HSE06@PBE gives the O2Si(0 1 0) surface [Cc] (8.7 Å film) a computed bandgap of 3.66 eV. Experimentally, bulk O2Si (amorphous, fused silica) has a band gap of 9.0 eV (298 K).
DFT-PBE predicts that a neutral Ag interstitial in Ca3Ag3As2P [P31m] (27-atom cell, from the pure elements) (remark: doubtful: it includes the strain energy of another functional's geometry) has a formation energy of 3.93 eV.
SevenNet-0+D3(BJ) (machine-learned potential) predicts that LaY3Zr4O14 [R-3m] has an average volume per atom of 13.6 Å³/atom.
DFT-PBE predicts that a neutral Mo vacancy (next to 6 Se) in Mo2Se3Te [P-3m1] (36-atom cell) (remark: doubtful: the moment doesn't fit the electron count, so bands are partly filled on this k-mesh) has a net μ_spin per cell of 0.655 μ_B and a highest spin magnetic moment among all atomic sites of 0.085 μ_B.
DFT-PBEsol gives AuInTe2 [P3m1] a θ_D from elastic constants of 129.7 K.
r2SCAN+D3(BJ)-ATM+SOC predicts that Hf substituting for Sc in Sc4Ir7Si6 [Im-3m] (1 in 8) has a DOS near E_F (about ±0.4 eV) of 0.410 states/eV per atom.
DFT (LDA) predicts that the hcp Co(0001) surface [P63/mmc] (11.9 Å film) has an electron work function of 4.35 eV. When it is measured, the work function is 5.1 eV (hcp, (0001) face, 300 K, photoemission).
HSE06@PBE predicts that the Ge2N2O(1 1 0) surface [Cmc21] (14.8 Å film) has a computed bandgap of 3.42 eV.
DFT-PBE predicts that AsGaInP [Cm] has a lattice parameter a of 13.72 angstrom, a length of lattice vector b of 4.125 angstrom, a c-axis lattice parameter of 7.165 angstrom, a theoretical density of 4.830 g/cm³, an average nearest-neighbour interatomic distance of 2.469 angstrom and a ∠(a, c) of the conventional cell of 99.89 deg.
WC gives tetragonal O3SrTi [I4/mcm] a computed bandgap of 1.97 eV. As measured, it has a band gap of 3.26 eV (perovskite, single crystal, 3 K, optical absorption).
DFT (LDA) gives In substituting for Zn (site 3 of 3) in Zn6Te5Se [P31m] (16.7% In) a computed largest energy gap near the Fermi level of 0.678 eV and a computed energy gap between occupied and unoccupied states of 0.000 eV.
revPBE predicts that fcc Ir [Fm-3m] has a DOS near E_F (about ±0.2 eV) of 0.965 states/eV per atom and a Fermi-surface average of v_F of 7.565 10⁵ m/s.
MACE-MPA-0 (machine-learned potential) predicts that the (010) surface of NiCu5 [C2/m] (5.4 Å film) has a surface energy per unit area of 1.53 J/m².
rev-vdW-DF2 predicts that MoSeTe [Cm] has an average volume per atom of 23.1 Å³/atom.
DFT-PBEsol gives a W atom occupying a Ta lattice site in NbRu2Ta [P4/mmm] (under -0.8% of biaxial strain in the (001) plane, 25% W) a lattice parameter a of 3.007 angstrom, a c-axis lattice parameter of 6.867 angstrom, an average nearest-neighbor distance at the 8-coordinate dopant site of 2.642 angstrom and a relative change in volume per atom of 0.423 %.
DFT-PBE gives a sheet of 1T-PtSe2 [P-3m1] (2 layers) an electron affinity χ of 4.45 eV.